First-principles data

Calculations on Ba3SrTa2O9 (P-3m1) (-1% biaxial strain in the (11-20) plane) with GGA-PBEsol yield a length of lattice vector a of 5.909 Å, a lattice parameter c of 7.500 Å, a crystallographic density D_x of 7.298 g/cm^3, an average nearest-neighbor distance ⟨d_NN⟩ of 2.173 Å, a shortest Ba–X distance (X in the first shell) of 2.869 Å and a maximum first-shell bond length around barium of 2.998 Å. When unstrained Ba3SrTa2O9 (P-3m1) is measured, a = 5.95, c = 7.47 Å (powder).